Q: What does BEEF-vdW give for PbPd7 (Fm-3m) (at 2 GPa)?
A: The volume is 16.5 Å³/atom.

Q: What does GGA-PBEsol give for As4Ga3In5P4 (R3m)?
A: The volume is 24.7 Å³/atom.

Task: estimate the EAM (force field) result for AlCo2NiPt2 (C2/m) (-3% uniaxial strain along [001]).
Answer: volume 12.8 Å³/atom

Task: estimate the GGA-PBEsol result for Ca3MgZn2N2Bi2 (Pm).
Answer: volume 20.8 Å³/atom

Task: estimate the GGA-PBEsol result for CuPdV3 (I4mm) (+3% biaxial strain in the (001) plane).
Answer: volume 13.3 Å³/atom

Task: estimate the r²SCAN result for hexagonal B2Ti.
Answer: volume 8.5 Å³/atom
Experimentally, B2Ti (P6/mmm) has a volume of 8.59 Å³/atom (diffraction).

Q: What does HISS give for GeNdSi (Cmcm)?
A: The volume is 22.5 Å³/atom.

Q: What does HSE give for Ge2N2O (Cmc21) (-1.5% uniaxial strain along [100])?
A: The volume is 13.7 Å³/atom.
Experiment gives unstrained Ge2N2O (Cmc21) a volume of 13.68 Å³/atom (diffraction).

Q: What does r²SCAN give for TaV2Ti2Si10 (I4/mmm)?
A: The volume is 13.6 Å³/atom.

Q: What does r2SCAN+D3(BJ) give for Nb8TaZr3 (R3m) (+1% biaxial strain in the (10-10) plane)?
A: The volume is 19.5 Å³/atom.

Q: What does PET-OMAD-S (machine-learned potential) give for C5MoSi2Ta2 (P3m1) (P3m1 order with 36% unlike pairs)?
A: The volume is 12.3 Å³/atom.

Task: estimate the MACE-MPA-0+D3(BJ) (machine-learned potential) result for Sb8Se5STe6 (Cm) (+3% uniaxial strain along [100]).
Answer: volume 28.9 Å³/atom